DFT results

compound & symmetry & system & functional & remark & average volume per atom [Å³ per atom] & lab value \\
\hline
AlGaNb2Zr2 & P4mm, #99 & superlattice period 1 + 1 & SCAN & - & 19.0 & - \\
NbPt3 & I4/mmm, #139 & - & DFT-PBEsol & - & 15.4 & NbPt3 (P21/m): volume 15.35 Å³/atom (diffraction) \\
PdPtSi & P4/nmm, #129 & - & DFT-PBEsol & - & 14.8 & - \\
AlInPt & P4/mmm, #123 & superlattice period 2 + 2 & DFT-r2SCAN & - & 19.5 & - \\
AgCu2Pt & P2/m, #10 & superlattice period 1 + 1 & DFT-PBEsol & - & 13.8 & - \\
SrCaAg2AsP & P3m1 & 1 + 1 superlattice & HSEsol & - & 22.2 & - \\
Ag4AsBi2PSr4 & P3m1, #156 & superlattice period 1 + 1 & OFR2 & - & 26.5 & - \\
In3Ir4Pb3 & P2/m, #10 & superlattice period 1 + 1 & DFT-r2SCAN & - & 20.7 & - \\
TiGeO4 & P-421m & 2 + 2 superlattice & rigid-ion Morse (force field) & - & 9.9 & - \\
S2Se2VZn2 & C2, #5 & superlattice period 1 + 1 & DFT-r2SCAN & - & 22.6 & - \\
CuGaHg2S2Se2 & Cm, #8 & superlattice period 2 + 2 & GAM & - & 26.0 & - \\
B2Mn4TaTi & C2/m, #12 & superlattice period 2 + 2 & MACE-MPA-0 (machine-learned potential) & - & 11.0 & - \\
BaLi2O2 & I41/amd & - & DFT-PBEsol & - & 15.6 & - \\
BiGaS & C2/m, #12 & - & HSE06+D3 & - & 27.8 & - \\
Al2GaInSb4 & P222, #16 & - & PET-OMAD-S (machine-learned potential) & - & 23.9 & - \\
AgInS2 & R3m, #160 & - & DFT-PBEsol & - & 24.1 & AgInS2 (R-3m): volume 19.76 Å³/atom (diffraction) \\
BaSi2SrZn2 & P4mm, #99 & - & DFT-PBEsol & - & 23.5 & - \\
ZrTiPt2Si4 & C2/m & 2 + 2 superlattice & SevenNet-0 (machine-learned potential) & doubtful: it relaxed to a cell whose proportions differ from the given one's by over 8% & 15.8 & - \\
Ni2BC & Amm2 & 1 + 1 superlattice & SCAN & - & 7.9 & - \\
AlB4Mg & P6/mmm, #191 & superlattice period 2 + 2 & CHGNet 0.3.0 (machine-learned potential) & - & 9.0 & - \\
CuRhZr2 & Cmmm, #65 & superlattice period 2 + 2 & BEEF-vdW & doubtful & 17.9 & - \\
Cu2Ni2RhTi & Imm2, #44 & superlattice period 1 + 1 & WC & - & 12.1 & - \\
Bi2LuO8Y & C2, #5 & superlattice period 1 + 1 & SevenNet-l3i5 (machine-learned potential) & - & 13.4 & - \\
B2 HfRu & Pm-3m & - & PET-OMat-S (machine-learned potential) & - & 17.0 & volume 16.90 Å³/atom (diffraction) \\
C2CrMoNbTa & P3m1, #156 & superlattice period 2 + 2 & PET-OMat-S (machine-learned potential) & - & 12.7 & - \\
Hg5S2Te4Zn & P3m1, #156 & - & DFT-r2SCAN & - & 31.1 & - \\
GeP2Sb2SiZn2 & P1, #1 & superlattice period 2 + 2 & MACE-MPA-0 (machine-learned potential) & - & 23.8 & - \\
Sb3TeS & P2/c & 2 + 2 superlattice & DFT-PBEsol & - & 28.3 & - \\
AlCu2O4Sc & R-3m, #166 & superlattice period 1 + 1 & DFT-r2SCAN & - & 11.4 & - \\
Cr4CoRh & F-43m & 1 + 1 superlattice & DFT-HSE06 & - & 11.5 & - \\
MgCdTeSe & P4mm & 2 + 2 superlattice & DFT-r2SCAN & - & 24.8 & - \\
TaTi & P-3m1, #164 & superlattice period 4 + 4 & DFT-PBEsol & - & 17.4 & - \\